{"compound": "NbPd2Al", "space_group": "P4/mmm, #123", "system": "neutral Nb antisite on the Pd site, 32-atom simulation cell, with respect to the elemental phases", "method": "DFT-HSE06", "remark": "doubtful: it includes the strain energy of another functional's geometry", "defect formation energy [eV]": 1.71}
{"compound": "Nb2WCrC2 (1 1 0)", "space_group": "P4mm, #99", "system": "4.4 Å thin film", "method": "BLYP", "remark": "doubtful", "electronic DOS in a window of about ±0.2 eV centered on the Fermi energy [states/eV per atom]": 0.688}
{"compound": "HfH2Se2", "space_group": "C2/m", "system": "(110) surface, 13.2 Å film", "method": "DFT (LDA)", "remark": "doubtful: it includes the strain energy of another functional's geometry", "surface energy σ [J/m2]": 0.42}
{"compound": "In5Ga3As8", "space_group": "Pmm2, #25", "system": "S replacing As (site 1 of 6), 1 out of 16", "method": "DFT-PBEsol", "remark": "doubtful", "substitutional energy [eV]": -0.16}
{"compound": "CdCl2", "space_group": "R-3m", "method": "HSE06@PBE", "computed bandgap [eV]": 4.77, "expt.": "band gap 6.4 eV (single crystal, near-normal-incidence reflectance)"}
{"compound": "NbRuNiAl", "space_group": "I-4m2, #119", "system": "neutral Ru antisite on the Nb site, 32-atom simulation cell, with respect to the elemental phases", "method": "DFT-PBEsol", "defect formation energy [eV]": 0.72}
{"compound": "RbIF", "space_group": "I4/mmm", "method": "r²SCAN+SOC", "V/N [Å³/atom]": 30.5}
{"compound": "La3Zn2", "space_group": "I4/mmm, #139", "system": "Y replacing La (13-fold site), 1 out of 15", "method": "DFT-r2SCAN", "substitutional energy [eV]": -0.02}
{"compound": "Ba4Sr3Ca2 (0 1 0)", "space_group": "C2/m, #12", "system": "10.0 Å thin film", "method": "r²SCAN+SOC", "remark": "doubtful: it includes the strain energy of another functional's geometry", "surface energy σ [J/m2]": 0.37}
{"compound": "sudovikovite (platinum(IV) selenide)", "system": "Ag replacing Pt, 1 out of 9", "method": "HSE06+D3(BJ)", "electronic DOS in a window of about ±0.4 eV centered on the Fermi energy [states/eV per atom]": 0.136}
{"compound": "Ba2AuSe", "space_group": "Cmcm", "system": "(001) surface, 11.8 Å film", "method": "DFT-PBEsol", "electronic DOS in a window of about ±0.2 eV centered on the Fermi energy [states/eV per atom]": 0.661}
{"compound": "MgRh2Si", "space_group": "Cmcm, #63", "method": "DFT-PBEsol", "lowest optical-branch frequency at the BZ center (negative for an imaginary mode) [cm^-1]": 115.9}